- tantalum vanadium niobium carbide (Ta₂VNbC₂) (P3m1): r²SCAN calculated band gap 0.00 eV
- w-boron nitride (P6₃mc): HSE06@PBE calculated band gap 6.60 eV; vs lab value: BN (hexagonal (α-BN), P63/mmc): band gap 6.0 eV (approximate)
- anti-NiAs-type niobium nitride, P = 4 GPa: GGA-PBEsol calculated band gap 0.00 eV; vs lab value: NbN (phase not stated) at ambient pressure: band gap 0 eV (a metal, no gap)
- xenotime-type scandium phosphate: HSEsol calculated band gap 6.74 eV; vs lab value: band gap 7.2 eV
- lithium silver indium telluride (LiAgIn₂Te₄) (I4̄): LDA calculated band gap 0.82 eV
- WMoBSi (P3m1): r²SCAN calculated band gap 0.00 eV
- indium aluminum nitride (InAlN₂) (R3m), constrained to the GaAlN₂ lattice: GGA-PBEsol calculated band gap 1.27 eV; vs lab value: Al0.5In0.5N (alloy, wurtzite, P63mc): optical gap 2.56 eV (film, sputtered on sapphire, degenerate n-type 10^20-10^21 cm-3, Burstein-Moss shifted)
- ZnSiN2 (P3m1), -1% biaxial strain in the (0001) plane: mBJ calculated band gap 1.46 eV
- wurtzite indium nitride (P6₃mc), biaxially strained by -3% in the (0001) plane: r2SCANh calculated band gap 0.65 eV; vs lab value: unstrained InN (wurtzite, P63mc): band gap 0.69 eV (298 K)
- potassium tantalum selenide (KTaSe₃) (Pm3̄m): r²SCAN calculated band gap 0.00 eV
- sodium lithium bromide (NaLiBr₂) (P4/mmm): r2SCANh calculated band gap 5.99 eV
- zinc blende cadmium telluride, (001) biaxial strain, ε_∥ = +3%, ε_⊥ = 0: LDA calculated band gap 0.41 eV; vs lab value: unstrained CdTe (F-43m): band gap 1.45 eV (298 K)
- intermetallic MoTaW₂ (P4/mmm): PBE+rVV10L calculated band gap 0.00 eV
- CaGe2 (P-3m1): r2SCAN+D3(BJ) calculated band gap 0.00 eV
- cubic diamond (carbon), biaxially strained by -0.8% in the (001) plane: GGA-PBE calculated band gap 4.07 eV; vs lab value: unstrained C (diamond, Fd-3m): band gap 5.5 eV (300 K)
- B₂NP (P4̄m2): HSE03 calculated band gap 1.06 eV